We ran r²SCAN+rVV10 on CsMnBr3 (P63/mmc) (remark: not the ground state) and found that its maximum site-projected spin moment is 4.598 μ_B. Measurements on it find an ordered moment of 3.3 μB (for Mn, extrapolated to 0 K, by neutron scattering). We ran DFT (PBEsol) on the (010) surface of YbPd2Si (Pnma) (3.4 Å film) and found that its specific surface energy is 1.73 J m-2. We ran DFT (PBEsol) on monoclinic CrSc2C2 (C2/m, No. 12) and found that its E_f is -0.42 eV per atom. We ran PBEsol+DMFT on tetragonal Ni4Rh (I4/m, No. 87) and found that its theoretical electronic band gap is 0.00 eV.